Calculated properties

When unstrained BAs (zincblende, F-43m) is measured, the density is 5.22 g/cm³ (300 K). Within DFT (r2SCAN), cubic BAs in F-43m (+2% biaxial strain in the (110) plane) is found to have a ρ of 5.014 g/cm3, an avg. NN distance r_NN of 2.085 angstrom, a smallest first-neighbour distance of arsenic of 2.085 angstrom, a distance from As to its farthest first-shell neighbor of 2.109 angstrom and a lattice strain Δd/d_0 of the (110) planes of -0.468 %.

H4GeNCl3 in R3, no. 146 (at 0.5 GPa) was studied in HSE06+D3, where its frequency of the lowest Γ-point optical mode (negative values denote imaginary frequencies) equals 52.33 cm⁻¹.

Within PBEsol+DMFT, BaMn2Sb2 in Fmmm, no. 69 is found to have a largest persistent d-electron local moment in the paramagnet of 3.595 μ_B and a largest instantaneous d-shell magnetic moment of 3.718 μ_B.

Within PET-OMat-S (machine-learned potential), SrPdCu4 in P-6m2 is found to have a formation energy from the elements of -0.20 eV/atom.

Within r2SCAN+D3(BJ)-ATM, Ag2SnF6 in P-31m (remark: doubtful) is found to have a harmonic mean of the directional hole effective masses of 2.809 mₑ.

Within DFT (r2SCAN), Ga2AlInAs3Sb in Cm, no. 8 (under biaxial strain of +2% in the (100) plane, other dimensions fixed) is found to have an energy relative to the unstrained structure of 9.726 meV per atom and an average in-plane stress (σ_xx + σ_yy)/2 (tensile > 0) of 2.903 GPa.

GaN in P42/mnm (at 12 GPa) was studied in DFT (r2SCAN), where its ΔV/V_0 equals -5.708 %.

Within DFT (r2SCAN), Cs2PbF6 in P-3m1, no. 164 (at 4.5 GPa) is found to have a frequency of the lowest Γ-point optical mode (negative values denote imaginary frequencies) of 81.85 cm⁻¹, a direction-averaged optical dielectric constant of 2.535, a polarization-averaged long-wavelength refractive index of 1.592 and a birefringence n_∥ − n_⊥ relative to the optic axis of -0.024.

Within DFT (LDA), ScGaF6 in Fm-3m is found to have a formation energy from the elements of -3.49 eV/atom.

Within PET-MAD-S 1.6 (machine-learned potential), MgTi2O4 in Fd-3m (+2% uniaxial strain along [001], other dimensions held) is found to have an energy relative to the unstrained structure of 3.022 meV per atom and a uniaxial stress (tension positive) of 4.505 GPa.

Within MACE-MPA-0 (machine-learned potential), In3NAsSb in P3m1 is found to have a K_0 of 53 GPa.

Within DFT-PBEsol, BeCd2ZnS4 in R3m, no. 160 is found to have a harmonic mean of the directional hole effective masses of 0.434 mₑ, a Hill shear modulus of 23.85 GPa, a VRH Young's modulus of 64.19 GPa, an elastic stiffness c11 of 96.92 GPa and an elastic stiffness c12 of 48.36 GPa.

Tl2Ga2S3Te in P3m1, no. 156 was studied in r2SCAN+D3(BJ), where its atomic volume equals 26.8 Å³ per atom.

Within hybrid DFT (HSE06), HgZn3Se3Te in Pmm2, no. 25 is found to have a formation energy from the elements of -0.65 eV/atom.

Within DFT-PBEsol, Cd4Bi in P-3m1, no. 164 (using the In4Bi cell parameters) (remark: without LO-TO splitting) is found to have a highest optical phonon frequency at Γ of 97 cm⁻¹.

Y2C3N6 in C2/m (-1.2% biaxial strain in the (001) plane) was studied in DFT (r2SCAN), where its static relative permittivity equals 10.5.

Al2CO in I-42d was studied in PET-OMAD-S (machine-learned potential), where its frequency of the lowest Γ-point optical mode (negative values denote imaginary frequencies) equals 247.8 cm⁻¹, its average κ_L at 300 K equals 41.69 W/m·K, its κ_L perpendicular to c at 300 K equals 40.03 W/m·K, its c-axis phonon thermal conductivity κ_ph at T = 300 K equals 45.00 W/m·K and its mean κ_lat of the monoisotopic crystal at T = 300 K equals 41.75 W/m·K.

Within PBEsol+DMFT, VSn2S3Se3 in R3, no. 146 (+2.4% equibiaxial strain in (0001)) is found to have a largest persistent d-electron local moment in the paramagnet of 0.355 μ_B, a largest instantaneous d-shell magnetic moment of 1.837 μ_B and a quasiparticle mass enhancement 1/Z of 1.234.

Within RPA@r2SCAN, LaAlSn in P-6m2, no. 187 (remark: doubtful: it includes the strain energy of another functional's geometry) is found to have a formation energy from the elements of -0.68 eV/atom.

GaAl3As3Bi in R3m was studied in DFT-PBEsol, where its Hill shear modulus equals 34.09 GPa, its VRH Young's modulus equals 86.46 GPa, its elastic stiffness c11 equals 113.8 GPa, its elastic stiffness c12 equals 39.46 GPa and its elastic stiffness c13 equals 33.38 GPa.

TiSiC2 in P-4m2, no. 115 was studied in DFT-PBEsol, where its K_0 equals 193 GPa.

Experimentally, unstrained CaSiO3 (P-1) has a volume of 12.56 Å³/atom (diffraction). davemaoite (CaSiO3) in Pm-3m, no. 221 (+1.5% equibiaxial strain in (110)) was studied in hybrid DFT (HSE06), where its atomic volume equals 9.3 Å³ per atom.

Within DFT-PBEsol, Ca2PtGaO6 in R-3 (at 12 GPa) is found to have an atomic volume of 10.5 Å³ per atom.

Within LAK, Cs2SnCl4I2 in I4/mmm, no. 139 is found to have a calculated bandgap of 1.69 eV.